{"formula": "orthorhombic MoCrO₆", "sg": "Cmmm", "xc": "DFT-PBE", "density ρ [g/cm3]": 3.596, "mean nearest-neighbor separation [Å]": 1.823, "a-axis lattice constant [Å]": 7.249, "lattice parameter b [Å]": 12.57, "lattice constant c [Å]": 7.419, "Cr-site bond length averaged over the 6 nearest neighbours [Å]": 1.823}
{"formula": "ZrTa3Si4", "sg": "Pmm2", "xc": "DFT (LDA)", "density ρ [g/cm3]": 9.743, "mean nearest-neighbor separation [Å]": 2.628, "a-axis lattice constant [Å]": 3.382, "lattice parameter b [Å]": 7.845, "lattice constant c [Å]": 4.795, "first-shell ⟨d⟩ at the Ta site [Å]": 2.838}
{"formula": "K5Cd2As3", "sg": "I4/mmm", "xc": "DFT-r2SCAN", "density ρ [g/cm3]": 3.558, "mean nearest-neighbor separation [Å]": 3.171, "a-axis lattice constant [Å]": 5.016, "lattice constant c [Å]": 23.93, "first-shell ⟨d⟩ at the K site [Å]": 3.488}
{"formula": "orthorhombic Co₇Ir", "sg": "Fmmm", "xc": "DFT-PBEsol", "density ρ [g/cm3]": 11.39, "mean nearest-neighbor separation [Å]": 2.446, "a-axis lattice constant [Å]": 5.003, "lattice parameter b [Å]": 7.067, "lattice constant c [Å]": 9.973, "Ir-site bond length averaged over the 12 nearest neighbours [Å]": 2.515}
{"formula": "tetragonal TiZrCa₂O₆", "sg": "I4/m", "xc": "DFT-PBEsol", "density ρ [g/cm3]": 4.375, "mean nearest-neighbor separation [Å]": 2.053, "a-axis lattice constant [Å]": 5.478, "lattice constant c [Å]": 7.974, "Ca-site bond length averaged over the 12 nearest neighbours [Å]": 2.785}
{"formula": "BiSbS3", "sg": "Cm", "xc": "PBE+D3(BJ)", "density ρ [g/cm3]": 5.842, "mean nearest-neighbor separation [Å]": 2.570, "a-axis lattice constant [Å]": 14.26, "lattice parameter b [Å]": 3.850, "lattice constant c [Å]": 8.865, "angle β between the conventional lattice vectors a and c [deg]": 94.15}
{"formula": "orthorhombic Ga₂InSb₃", "sg": "C222₁", "xc": "DFT-PBEsol", "remark": "doubtful", "density ρ [g/cm3]": 5.618}
{"formula": "hexagonal indium metal (In)", "sg": "P6₃/mmc", "expt.": "In (face-centred tetragonal, I4/mmm): density 7.3 g/cm³ (293.2 K)", "xc": "DFT (LDA)", "density ρ [g/cm3]": 7.679, "mean nearest-neighbor separation [Å]": 3.243, "a-axis lattice constant [Å]": 3.243, "lattice constant c [Å]": 5.452, "In-site bond length averaged over the 12 nearest neighbours [Å]": 3.275}
{"formula": "triclinic Li₃Te₄SbO₁₂", "sg": "P1", "xc": "DFT-PBE", "density ρ [g/cm3]": 4.744, "mean nearest-neighbor separation [Å]": 1.927, "a-axis lattice constant [Å]": 5.686, "lattice parameter b [Å]": 6.580, "lattice constant c [Å]": 8.011, "Sb-site bond length averaged over the 5 nearest neighbours [Å]": 2.025}
{"formula": "monoclinic Cu₂PtCo", "sg": "P2/m", "xc": "DFT-PBE", "density ρ [g/cm3]": 12.31, "mean nearest-neighbor separation [Å]": 2.605, "a-axis lattice constant [Å]": 4.477, "lattice parameter b [Å]": 2.666, "lattice constant c [Å]": 4.548, "angle β between the conventional lattice vectors a and c [deg]": 108.7}
{"formula": "rhombohedral Zn₄Ni₃Pt", "sg": "R3", "xc": "DFT-PBE", "density ρ [g/cm3]": 9.922, "mean nearest-neighbor separation [Å]": 2.465, "a-axis lattice constant [Å]": 6.564, "lattice constant c [Å]": 8.514, "Zn-site bond length averaged over the 13 nearest neighbours [Å]": 2.716}
{"formula": "CdZn5S5Te", "sg": "P3m1", "xc": "DFT-PBE", "density ρ [g/cm3]": 4.483, "mean nearest-neighbor separation [Å]": 2.408, "a-axis lattice constant [Å]": 3.959, "lattice constant c [Å]": 19.85, "Cd-site bond length averaged over the 4 nearest neighbours [Å]": 2.695}
{"formula": "cubic In₂RuLi", "sg": "Fm3̄m", "case": "+3% isotropic strain within the (110) plane", "xc": "DFT-PBEsol", "density ρ [g/cm3]": 8.139, "mean nearest-neighbor separation [Å]": 2.768, "distance from lithium to the closest atom in its first coordination shell [Å]": 2.764, "distance from Li to its farthest first-shell neighbor [Å]": 2.874, "strain perpendicular to the (110) plane [%]": -2.131}
{"formula": "body-centered cubic platinum", "expt.": "Pt (fc cubic, Fm-3m): density 21.5 g/cm³ (293 K)", "xc": "DFT-PBE", "density ρ [g/cm3]": 20.55, "mean nearest-neighbor separation [Å]": 2.736, "a-axis lattice constant [Å]": 3.159, "shortest interatomic distance involving Pt [Å]": 2.736}
{"formula": "tetragonal Ni₂GdSi₂", "sg": "I4/mmm", "expt.": "a = 3.973, c = 9.583 Å (polycrystal, 20 K, neutron powder diffraction)", "xc": "DFT-PBEsol", "density ρ [g/cm3]": 7.456, "mean nearest-neighbor separation [Å]": 2.437, "a-axis lattice constant [Å]": 3.944, "lattice constant c [Å]": 9.474, "Ni-site bond length averaged over the 4 nearest neighbours [Å]": 2.286}
{"formula": "trigonal PtTeSe", "sg": "P3m1", "xc": "PBE+D3(BJ)", "density ρ [g/cm3]": 10.25, "mean nearest-neighbor separation [Å]": 2.609, "a-axis lattice constant [Å]": 3.919, "lattice constant c [Å]": 4.892, "Pt-site bond length averaged over the 6 nearest neighbours [Å]": 2.620}